Simulation summary

Calculations on Pt2Ni2Ga3Al3 (Pm) (-1.5% biaxial strain in the (001) plane) with r2SCAN yield a calculated energy band gap of 0.0 eV.
Calculations on F13Mn4Rb (#82) with PBE+U yield a formation energy per atom of -2.7 eV per atom.
With PBEsol, we obtain for an atomically thin sheet of CdS3Sn (in-plane strain: -0.75%, biaxial) a calculated energy band gap of 0.0 eV.
With PET-OMat-S+D3(BJ) (machine-learned potential), we obtain for ordered InSe0.5S0.5 (#160) a min. optical phonon freq. at Γ (imag. as negative) of 19.97 cm^-1.
With PBEsol, we obtain for MoReS2Te2 (#44) a DOS near E_F (about ±0.4 eV) of 0.387 states/eV per atom.
With HSE06@PBE, we obtain for an atomically thin sheet of InSe (indium monoselenide) (in-plane strain: -0.75%, biaxial) a calculated smallest direct gap of 2.628 eV.
As measured, AuIn2 (Fm-3m) has a Debye temperature of 187 K (CaF2 type, calorimetric, extrapolated to 0 K). Calculations on fluorite-type AuIn2 with PBE yield an elastic stiffness constant C44 of 19.94 GPa, a polycrystalline Poisson's ratio ν (Hill average) of 0.345, a polycrystalline longitudinal elastic wave velocity v_l of 2.894 km/s, a polycrystalline transverse sound velocity of 1.407 km/s and a θ_D from elastic constants of 161.1 K.
With PBE, we obtain for Fe5Mn2 (#166) (uniaxial [0001] strain of +1.5%) (remark: doubtful) a mean transverse normal strain of -0.268 %.
Calculations on N2OTiZr (#9) (biaxially strained by -3% in the (001) plane) with LDA yield a reciprocal of the direction-averaged inverse hole effective mass of 1.718 m₀.
Experiment gives unstrained CuMnO2 (triclinic low-temperature crednerite (C-1 setting), P-1) an ordered moment of 3.03 μB (for Mn, 4 K, neutron powder diffraction). With PBEsol, we obtain for CuMnO2 (#2) (uniaxial [001] strain of +3%) a largest on-site spin moment of 3.472 μB.
With optB88-vdW, we obtain for C3Ge3PbSi5 (#156) a DOS near E_F (about ±0.4 eV) of 0.259 states/eV per atom.
Calculations on CrN2Zr (#187) with PBEsol (remark: without LO-TO splitting) yield a maximum zone-center phonon frequency (no LO-TO splitting) of 628 cm^-1.
Calculations on MoReS2Se2 (#6) with PBE+D3(BJ) yield a formation energy per atom of -0.6 eV per atom.
Calculations on WMoSe2Te2 (Pm) (-1% uniaxial strain along [100]) with rev-vdW-DF2 yield a DOS near E_F (about ±0.4 eV) of 0.299 states/eV per atom, an E(ε) − E(0) of 1.155 meV per atom and a stress along the uniaxial loading direction (positive for tension) of -1.536 GPa.
Calculations on GeMnSeTe (#160) with MACE-MPA-0 (machine-learned potential) (remark: not the ground state) yield a formation energy per atom of -0.2 eV per atom.
With PET-OMat-S (machine-learned potential), we obtain for LiNaO8Zr4 (#216) a volume of 14 Å³/atom.
With PBE, we obtain for GeSiTaTi (#47) (biaxially strained by -1% in the (001) plane) a volume of 16 Å³/atom.
With PBE, we obtain for cubic SrRuO3 (Pm-3m) (at 7.5 GPa) (remark: doubtful) a DOS near E_F (about ±0.2 eV) of 0.588 states/eV per atom.
With PBE, we obtain for Ag2In2Sn (#8) a volume of 23 Å³/atom.
Calculations on AsClCuIn (#24) ((001) in-plane biaxial strain of +3.6%, no out-of-plane cell relaxation) with PBEsol yield an average nearest-neighbor distance of 2.463 angstrom, a minimum first-shell distance around Cu of 2.348 angstrom and a longest Cu–neighbour distance in the first coordination sphere of 2.540 angstrom.
In experiments on unstrained ZnO (P63mc), the band gap is 3.37 eV (300 K). With HSE06@PBE, we obtain for BCT-zinc oxide (uniaxial [100] strain of -0.75%) a calculated smallest direct gap of 2.596 eV.
With PBEsol, we obtain for PtRu (#166) (biaxially strained by +1% in the (0001) plane) a min. optical phonon freq. at Γ (imag. as negative) of 121.4 cm^-1.
Measurements on ZrO2 (P42/nmc) find a = 3.596, c = 5.177 Å (diffraction) and a density of 6.04 g/cm³ (tetragonal, ceramic). Calculations on t-zirconia with PBE yield a unit-cell edge length a of 3.623 angstrom, a c lattice constant of 5.280 angstrom, a density of 5.905 g/cm³, an average nearest-neighbor distance of 2.080 angstrom, a minimum first-shell distance around Zr of 2.080 angstrom and a longest Zr–neighbour distance in the first coordination sphere of 2.080 angstrom.
When unstrained CsCl (halite type, Fm-3m) is measured, the density is 3.23 g/cm³ (high-temperature phase). With PBEsol, we obtain for rock-salt cesium chloride (#225) (biaxially strained by -1% in the (001) plane) a density of 3.462 g/cm³, an average nearest-neighbor distance of 3.416 angstrom, a minimum first-shell distance around Cs of 3.416 angstrom, a longest Cs–neighbour distance in the first coordination sphere of 3.460 angstrom and an out-of-plane strain ε_⊥ for the (001) orientation of 0.297 %.